Relaxed structures from a DFT study of In2O3 (Ia-3) with Bi on 6.25% of the In sites (1.9×10²¹ cm⁻³); periodic array of neutral dopants, site beside 6 O, at the undoped r2SCAN lattice

They can include metastable forms, forms that only their symmetry keeps from distorting, and reference structures, such as a clean host or a free molecule. Many lattices were held, and may come from another functional.

A doped cell (BiIn15O24), relaxed in r2SCAN on the undoped crystal's lattice:
{"group": "R-3", "cell": {"a": 14.364, "c": 8.796}, "sites": [["Bi", "3a", 0, 0, 0], ["In", "9e", 0, 0.5, 0], ["In", "18f", 0.0089, 0.7677, 0.0251], ["In", "18f", 0.073, 0.1791, 0.6414], ["O", "18f", 0.0018, 0.728, 0.2664], ["O", "18f", 0.0088, 0.4827, 0.7574], ["O", "18f", 0.0639, 0.1625, 0.3895], ["O", "18f", 0.0765, 0.9104, 0.8796]]}

A doped cell (BiIn15O24), relaxed in r2SCAN on the undoped crystal's lattice:
{"group": "C2", "cell": {"a": 14.364, "b": 10.157, "c": 10.157, "beta": 135.0}, "sites": [["Bi", "2a", 0, 0.9685, 0], ["In", "2a", 0, 0.4661, 0], ["In", "2b", 0, 0.0335, 0.5], ["In", "2b", 0, 0.5331, 0.5], ["In", "4c", 0.0329, 0.253, 0.7806], ["In", "4c", 0.0355, 0.7475, 0.2874], ["In", "4c", 0.2465, 0.5022, 0.9653], ["In", "4c", 0.2467, 0.754, 0.7488], ["In", "4c", 0.248, 0.247, 0.7493], ["In", "4c", 0.2482, 0.4996, 0.4629], ["O", "4c", 0.109, 0.8822, 0.5139], ["O", "4c", 0.1093, 0.6178, 0.2043], ["O", "4c", 0.1094, 0.3819, 0.7042], ["O", "4c", 0.1145, 0.6532, 0.7532], ["O", "4c", 0.1176, 0.1529, 0.4765], ["O", "4c", 0.1177, 0.1265, 0.0153], ["O", "4c", 0.1179, 0.3446, 0.2567], ["O", "4c", 0.1245, 0.8413, 0.9747], ["O", "4c", 0.1529, 0.3942, 0.0215], ["O", "4c", 0.1532, 0.1087, 0.7838], ["O", "4c", 0.1575, 0.609, 0.5265], ["O", "4c", 0.1624, 0.8819, 0.2992]]}
